Rb5Gd2Sc3O10 (C2/m) | r2SCAN+rVV10 | K<sub>0</sub> 99 GPa
rhombohedral CaLiK<sub>3</sub>Cl<sub>6</sub> (R-3c) | r2SCAN+rVV10 | K<sub>0</sub> 22 GPa
Ca2Pd5Ga4 (Fmmm) | DFT (r2SCAN) | K<sub>0</sub> 96 GPa
monoclinic In<sub>2</sub>Mg<sub>5</sub>Li<sub>2</sub>O<sub>9</sub> (Cm) | r2SCAN+rVV10 | K<sub>0</sub> 152 GPa
Cs2CaLa2Ti4O13 (Cmc21) | DFT (r2SCAN) | K<sub>0</sub> 68 GPa
rhombohedral NiN<sub>2</sub>O<sub>6</sub> (R-3) | r2SCAN+U+rVV10 | K<sub>0</sub> 36 GPa
HfNpC₂ (R3̄m, No. 166) | DFT (r2SCAN) | K<sub>0</sub> 190 GPa
Zn7Ge(SH)16 (C2) | DFT (r2SCAN) | K<sub>0</sub> 13 GPa
rhombohedral Ru<sub>2</sub>V<sub>2</sub>Ti<sub>3</sub> (R-3m) | DFT (r2SCAN) | K<sub>0</sub> 190 GPa
orthorhombic Fe<sub>2</sub>Zr<sub>2</sub>GeSi (Pmc2<sub>1</sub>) | DFT (r2SCAN) | K<sub>0</sub> 144 GPa
Ge3Si (P3m1) | DFT (r2SCAN) | K<sub>0</sub> 78 GPa
monoclinic VAl<sub>2</sub>Li<sub>2</sub>O<sub>5</sub> (C2/m) | r2SCAN+U | K<sub>0</sub> 164 GPa
monoclinic Pd<sub>3</sub>NiSr<sub>4</sub>B<sub>4</sub>N<sub>4</sub> (Pm) | DFT (r2SCAN) | K<sub>0</sub> 68 GPa
rhombohedral Cu<sub>3</sub>Pt<sub>2</sub> (R-3m) | DFT (r2SCAN) | K<sub>0</sub> 207 GPa
cubic Al<sub>6</sub>Ba<sub>4</sub>O<sub>13</sub> (I-43m) | DFT (r2SCAN) | K<sub>0</sub> 87 GPa
BeAs2O6 (P42/mnm) | DFT (r2SCAN) | K<sub>0</sub> 224 GPa
PbZn(BO3)2 (P2/c) | r2SCAN+rVV10 | K<sub>0</sub> 153 GPa
monoclinic Pd<sub>8</sub>Fe<sub>3</sub> (C2/m) | DFT (r2SCAN) | K<sub>0</sub> 184 GPa
tetragonal AlFe<sub>2</sub>Mn<sub>2</sub>WVSi (P-4m2) | DFT (r2SCAN) | K<sub>0</sub> 269 GPa
monoclinic Al<sub>4</sub>Ag<sub>3</sub>Ta<sub>4</sub>C<sub>2</sub> (Pm) | DFT (r2SCAN) | K<sub>0</sub> 151 GPa
tetragonal ZnIr<sub>2</sub>Hf<sub>3</sub>Sb<sub>4</sub> (I-42d) | DFT (r2SCAN) | K<sub>0</sub> 132 GPa
monoclinic Mo<sub>9</sub>Hf<sub>7</sub>Si<sub>8</sub> (Pm) | DFT (r2SCAN) | K<sub>0</sub> 202 GPa
TiO2-II (Pbcn) | r2SCAN+U+rVV10 | K<sub>0</sub> 235 GPa; vs expt.: bulk modulus 206 GPa (quasi-hydrostatic compression in a laser-heated diamond anvil cell)
orthorhombic SnCoDy (Pnma) | DFT (r2SCAN) | K<sub>0</sub> 78 GPa
orthorhombic OsRe<sub>2</sub>Zr<sub>3</sub>Si<sub>2</sub>B (Amm2) | DFT (r2SCAN) | K<sub>0</sub> 228 GPa
orthorhombic AgCs<sub>2</sub>Br<sub>3</sub> (Pnma) | r2SCAN+rVV10 | K<sub>0</sub> 16 GPa
trigonal Mg<sub>2</sub>Ag<sub>3</sub>AsO<sub>6</sub> (P3<sub>1</sub>12) | DFT (r2SCAN) | K<sub>0</sub> 133 GPa
tetragonal Ga<sub>2</sub>ZnZr (I4/mmm) | DFT (r2SCAN) | K<sub>0</sub> 106 GPa
orthorhombic SnZrO<sub>4</sub> (Cmmm) | DFT (r2SCAN) | K<sub>0</sub> 209 GPa
monoclinic MgSr<sub>3</sub>Si<sub>2</sub>O<sub>8</sub> (C2/c) | DFT (r2SCAN) | K<sub>0</sub> 110 GPa
hexagonal Al<sub>3</sub>Li (P6<sub>3</sub>/mmc) | DFT (r2SCAN) | K<sub>0</sub> 67 GPa
monoclinic Hf<sub>4</sub>CaGe<sub>4</sub> (P2<sub>1</sub>/c) | DFT (r2SCAN) | K<sub>0</sub> 110 GPa